We ran GGA-PBE on PbSnHf2O6 [No. 123] (remark: doubtful) and found that its effective mass of electrons is 0.26 m_e. We ran WC on RuNi2Si [No. 225] (keeping the RuNi2Ge lattice) and found that its net spin moment is 0.0 μB/atom. When Sc2Al3BN6 [Cm] is calculated with r²SCAN, the mean distance between the scandium site and the 4 closest atoms is 2.077 Å. When Cd2Re2O7 [Fd-3m] is calculated with revPBE, the DOS near E_F (about ±0.4 eV) is 0.558 states/eV per atom, the spin polarisation near the Fermi level is -5.16 % and the largest single-site spin moment (m_max) is 0.309 μ_B. We ran GGA-PBEsol on SrPbZrTiO6 [No. 25] and found that its lowest Γ-point phonon frequency excluding acoustic modes (imaginary reported as negative) is 26.97 cm-1. When a nanosheet of CdI2 (biaxial in-plane strain ε = +1%) is calculated with HSEsol, the calculated minimum direct energy gap is 3.678 eV. When alpha-CsCl [Pm-3m] (+0.75% biaxial strain in the (111) plane) is calculated with GGA-PBE, the cell volume per atom is 37 Å³ per atom. Experiment gives unstrained CsCl (Pm-3m) a volume of 35.04 Å³/atom (diffraction). We ran rSCAN on AlB2-type YB2 (+1.5% [1-100] uniaxial strain) and found that its DOS near E_F (about ±0.2 eV) is 0.280 states/eV per atom, its Fermi velocity averaged over the Fermi surface is 6.565 10⁵ m/s, its elastic strain energy is 2.833 meV/atom and its axial stress under uniaxial loading (tensile positive) is 5.027 GPa. When NbZr2CN2 [No. 156] is calculated with GGA-PBEsol, the DOS near E_F (about ±0.2 eV) is 0.331 states/eV per atom. We ran GGA-PBE on Ti2Pt2SiGe [No. 115] (-3.6% [100] uniaxial strain) and found that its elastic strain energy is 12.78 meV/atom and its axial stress under uniaxial loading (tensile positive) is -6.211 GPa. When FeAl [No. 221] (-1% [001] uniaxial strain) is calculated with EAM (force field), the elastic strain energy is 0.247 meV/atom and the axial stress under uniaxial loading (tensile positive) is -0.620 GPa. We ran GGA-PBE on Cs4PdNiBi4 [No. 12] and found that its calculated minimum direct energy gap is 0.346 eV. When LaScAl2O6 [No. 225] is calculated with SevenNet-l3i5 (machine-learned potential), the lowest Γ-point phonon frequency excluding acoustic modes (imaginary reported as negative) is -298.7 cm-1. We ran GGA-PBE on YbSi [No. 63] (remark: doubtful) and found that its DOS near E_F (about ±0.2 eV) is 0.390 states/eV per atom and its Fermi velocity averaged over the Fermi surface is 3.837 10⁵ m/s. When KNbO3 [No. 38] (Amm2 starting geometry) is calculated with GW (G0W0 from PBE), the calculated minimum direct energy gap is 4.357 eV. We ran AM05 on HfSiO4 [No. 65] and found that its lowest Γ-point phonon frequency excluding acoustic modes (imaginary reported as negative) is 147.1 cm-1. When Ni4GeSi3 [No. 146] (biaxially strained by -1.5% in the (0001) plane) is calculated with MACE-MPA-0 (machine-learned potential), the elastic strain energy is 3.943 meV/atom and the average in-plane stress (tensile positive) is -3.686 GPa. When PtNi2Si6 [P-3m1] is calculated with revPBE (remark: doubtful: it includes the strain energy of another functional's geometry), the E_form is -0.3 eV per atom. When LaB5P [No. 99] is calculated with MACE-MPA-0 (machine-learned potential) (remark: without LO-TO splitting), the highest Γ-point phonon frequency is 1156 cm-1. We ran PW91 on ZrHfSiGe [No. 47] (keeping the ZrTiSiGe lattice) and found that its DOS near E_F (about ±0.2 eV) is 0.395 states/eV per atom and its Fermi velocity averaged over the Fermi surface is 5.121 10⁵ m/s. When Mg5Se2Te3 [No. 119] is calculated with GGA-PBEsol, the cell volume per atom is 30 Å³ per atom. When a nanosheet of ZrO2 is calculated with LDA, the EA is 3.6 eV. We ran r²SCAN on B2 ZrPd (remark: doubtful: the cell is unstable against strain in DFT) and found that its C11 is 138.9 GPa, its C12 is 153.5 GPa and its C44 is 30.40 GPa. When a nanosheet of InGaSe2 (-1% uniaxial strain along the shortest lattice vector) is calculated with PET-OMat-S+D3(BJ) (machine-learned potential) (remark: without LO-TO splitting), the highest Γ-point phonon frequency is 264 cm-1.